Simulation summary

We ran r²SCAN on WZnAl2 (I-4m2) and found that its V/N is 14 Å3/atom. We ran HSE on HgTe (P4_2/mnm) and found that its V/N is 37 Å3/atom. Measurements on HgTe (F-43m) find a volume of 34.01 Å³/atom (diffraction). When MnAgO2 (C2/m) (+2% biaxial strain in the (100) plane) is calculated with HSE (remark: not the ground state), the V/N is 13 Å3/atom. When CaCrO4 (I41/amd) (at 10 GPa) is calculated with PET-OMAD-S (machine-learned potential), the V/N is 12 Å3/atom. In experiments on CaCrO4 (I41/amd) at ambient pressure, the volume is 13.89 Å³/atom (diffraction). When CdPbSSe (P3m1) is calculated with PBEsol+D3(BJ), the V/N is 29 Å3/atom. When LiAuMoSe4 (I-4) is calculated with r²SCAN, the V/N is 27 Å3/atom. We ran r²SCAN on TaMo2TiSi4 (Pmm2) (+1.5% uniaxial strain along [010]) and found that its V/N is 15 Å3/atom. When AlLaOTe2 (Pca2_1) is calculated with MACE-MPA-0 (machine-learned potential), the V/N is 25 Å3/atom. We ran DFT-LDA on V2Pt3Zn (P4/mmm) (-0.75% uniaxial strain along [001]) and found that its V/N is 14 Å3/atom. We ran PET-OMat-S+D3(BJ) (machine-learned potential) on Zn3MgSe2Te2 (P3m1) and found that its V/N is 26 Å3/atom. We ran CAM-B3LYP on Rb2AuI (Cmcm) and found that its V/N is 47 Å3/atom. We ran SOGGA on Rh4Nb4SbP3 (P-43m) and found that its V/N is 17 Å3/atom. When GaCuPt2 (Fm-3m) is calculated with HSEsol, the V/N is 14 Å3/atom. When In2SbTe (P4/mmm) is calculated with DFT-LDA, the V/N is 27 Å3/atom. When NbHfCa2N4 (P2/m) is calculated with r2SCAN+rVV10, the V/N is 12 Å3/atom. When Ga2BaB2O7 (R32) is calculated with SevenNet-l3i5 (machine-learned potential), the V/N is 16 Å3/atom. In experiments on Ga2BaB2O7 (Cmcm), the volume is 12.36 Å³/atom (diffraction). We ran r2SCAN+D3(BJ)-ATM on SrP2O6 (C2/m) and found that its V/N is 11 Å3/atom. In the lab, SrP2O6 (P21/c) shows a volume of 13.76 Å³/atom (diffraction). When γ-CuTi is calculated with PET-OMAD-S (machine-learned potential), the V/N is 14 Å3/atom. As measured, it has a volume of 14.22 Å³/atom (diffraction). We ran HSE on GaAlN2 (I-42d) and found that its V/N is 11 Å3/atom. We ran r2SCAN-L on AlCsC2O6 (R-3) and found that its V/N is 13 Å3/atom. When Li2KAsS4 (I-42m) is calculated with r²SCAN, the V/N is 22 Å3/atom. We ran GGA-PBEsol on NbMoN (P4/nmm) and found that its V/N is 12 Å3/atom. We ran GGA-PBEsol on Al9WMo2 (Fmmm) and found that its V/N is 15 Å3/atom. When Ga2In2Mg4SrBa (Amm2) is calculated with DFT-LDA, the V/N is 25 Å3/atom. We ran r²SCAN on Mg4K2Cs2Sb3As (I4mm) and found that its V/N is 34 Å3/atom. When Ba2PbO4 (Pbam) is calculated with SevenNet-l3i5 (machine-learned potential), the V/N is 19 Å3/atom. Experiment gives Ba2PbO4 (I4/mmm) a volume of 17.44 Å³/atom (diffraction). We ran SevenNet-0 (machine-learned potential) on Y5Zn (P4/mmm) and found that its V/N is 29 Å3/atom. When ZnSe (Fm-3m) (+1% biaxial strain in the (001) plane) is calculated with TPSS, the V/N is 19 Å3/atom. Measurements on unstrained ZnSe (F-43m) find a volume of 22.55 Å³/atom (diffraction). We ran rev-vdW-DF2 on Ca3STe2 (I4/mmm) and found that its V/N is 29 Å3/atom. We ran GGA-PBEsol on RhTi2N (R-3m) and found that its V/N is 12 Å3/atom. When M'-type TaGdO4 is calculated with PET-OMat-S (machine-learned potential), the V/N is 13 Å3/atom. Experimentally, it has a volume of 12.61 Å³/atom (diffraction). When Ga3AlInPAs4 (Cm) is calculated with GGA-PBEsol, the V/N is 23 Å3/atom.